DFT results

Task: estimate the PBEsol result for CoRhMnSi (F-43m).
Answer: bulk elastic modulus 237 GPa

Task: estimate the evGW0@r2SCAN result for HgCr2O4 (I41/amd) (-3% biaxial strain in the (100) plane).
Answer: calculated lowest direct band-gap energy E_dir 2.199 eV

Task: estimate the r2SCAN result for VZn2Se4 (I-4) ((001) plane strained biaxially by +2.4%, remaining dimensions unchanged).
Answer: net spin moment 0.14 Bohr magnetons per atom

Task: estimate the PET-OMAD-S+D3(BJ) (machine-learned potential) result for C2H6Cd (P21/c) (at 4 GPa).
Answer: lowest optical-branch frequency at the BZ center (negative for an imaginary mode) 34.02 cm⁻¹

Q: What does r2SCAN+D3(BJ) give for GaAl5In2Te4S4 (Cm) ((100) in-plane biaxial strain of +2.4%)?
A: The average volume per atom is 27.8 Å³/atom.

Q: What does r2SCAN+SOC give for BaPdBi2 (Cmcm) (remark: doubtful: it includes the strain energy of another functional's geometry)?
A: The E_f is -0.74 eV/atom.

Task: estimate the r2SCAN result for CuCNO (P63mc).
Answer: average volume per atom 12.2 Å³/atom

Q: What does r2SCAN give for InCsS2 (R-3m)?
A: The calculated lowest direct band-gap energy E_dir is 2.530 eV.

Q: What does r2SCAN give for Al2Ca (R-3m)?
A: The average volume per atom is 24.8 Å³/atom.
Experimentally, Al2Ca (Fd-3m) has a volume of 21.49 Å³/atom (diffraction).

Q: What does rVV10 give for Pt2V2S6TeSe (P1)?
A: The E_f is -0.59 eV/atom.

Q: What does mBEEF give for C15 Co2Ta (Fd-3m)?
A: The electronic density of states near the Fermi level (within about 0.2 eV) is 0.780 states/eV per atom, the spin polarization near E_F is 39.15 % and the max. atomic spin moment m_s is 1.340 Bohr magnetons.

Task: estimate the MACE-MPA-0 (machine-learned potential) result for RuPdF6 (P312).
Answer: average volume per atom 13.9 Å³/atom

Q: What does PET-MAD-S 1.6 (machine-learned potential) give for W2PbSrO8 (I-4)?
A: The elastic modulus C44 is 27.81 GPa, the ν_VRH is 0.330, the longitudinal acoustic velocity (polycrystalline average) is 3.903 km s⁻¹, the S-wave velocity of the polycrystalline material is 1.964 km s⁻¹ and the elastic-constant Debye temperature T_D is 267.0 K.

Task: estimate the HSE12s result for Ba4PbSeI2 (P2/m) (-4.5% biaxial strain in the (001) plane).
Answer: calculated E_g 0.00 eV

Q: What does r2SCAN give for AlGaIn2P4 (R3m) (lattice parameters set to In2GaAlAs4 values)?
A: The mean nearest-neighbor separation is 2.508 angstrom and the average P-site bond length (4 nearest neighbors) is 2.554 angstrom.

Q: What does r2SCAN+D3(BJ) give for PCl5 (P4/nmm)?
A: The calculated E_g is 1.57 eV.

Q: What does LDA give for V4Fe7RhSi4 (P-43m) (on the lattice of Mn4Fe7RhSi4)?
A: The net spin moment is 0.25 Bohr magnetons per atom.

Task: estimate the HSE06 result for Tl2H4AsPO8 (C2).
Answer: calculated E_g 5.57 eV

Task: estimate the LDA result for Zn2CdO3 (P3m1) ((10-10) in-plane biaxial strain of +2.25%).
Answer: calculated E_g 0.00 eV

Task: estimate the PBEsol result for CrNb6 (C2/m) ((010) in-plane biaxial strain of +3%).
Answer: electronic density of states near the Fermi level (within about 0.2 eV) 1.230 states/eV per atom, strain energy per atom 20.34 meV/atom and direction-averaged in-plane stress σ_ip (positive for tension) 6.847 GPa

Q: What does SevenNet-0 (machine-learned potential) give for Rb3SeO4F (I4/mcm)?
A: The lowest optical-branch frequency at the BZ center (negative for an imaginary mode) is 40.76 cm⁻¹.

Q: What does r2SCAN give for NbZr4N4 (I4/m)?
A: The average volume per atom is 13.0 Å³/atom.

Q: What does LDA give for Ti3FeTe6 (R-3)?
A: The average volume per atom is 22.1 Å³/atom.

Task: estimate the r2SCAN result for IrTlS2 (P63/mmc).
Answer: average volume per atom 20.5 Å³/atom

Q: What does r2SCAN give for GaAlB4 (Immm)?
A: The average volume per atom is 8.9 Å³/atom.

Task: estimate the TASK result for CrO2 (chromium dioxide) (R3m) (remark: doubtful: the gap is so narrow that the bands may be crossed or inverted).
Answer: calculated E_g 0.13 eV

Q: What does PBEsol give for Mn2CaC2 (Fddd) (antiferromagnetic order between adjacent (010) planes)?
A: The ρ_calc is 5.133 g/cm³ and the mean nearest-neighbor separation is 2.042 angstrom.

Task: estimate the r2SCAN result for IrMnSrAs2 (F222) (ε_[001] = +1.6%, uniaxial).
Answer: average volume per atom 20.4 Å³/atom

Task: estimate the PBEsol result for Sn2Co3S2 (R-3m) ((10-10) in-plane biaxial strain of -1%).
Answer: electronic density of states near the Fermi level (within about 0.2 eV) 0.530 states/eV per atom, spin polarization near E_F 24.02 %, max. atomic spin moment m_s 0.330 Bohr magnetons, strain energy per atom 2.338 meV/atom and direction-averaged in-plane stress σ_ip (positive for tension) -2.434 GPa
Experimentally, unstrained Sn2Co3S2 (rhombohedral shandite, R-3m) has an ordered moment of 0.3 μB (for Co, earlier transport measurements as cited).

Task: estimate the r2SCAN result for Co5IrMo2 (Amm2).
Answer: unit-cell parameter a 4.170 angstrom, lattice constant b 5.191 angstrom, cell length c 8.898 angstrom, ρ_calc 11.70 g/cm³ and mean nearest-neighbor separation 2.511 angstrom

Q: What does HSE06 give for SrMg3PbN4 (P1) (Cm order with 36% unlike pairs) (remark: doubtful: a label or description may not fit the structure that was computed)?
A: The calculated E_g is 1.47 eV.

Q: What does r2SCAN+D4 give for Al2SeSCl2 (Pm) (ε_[010] = +1.2%, uniaxial) (remark: doubtful)?
A: The average electron effective mass is 0.41 m₀.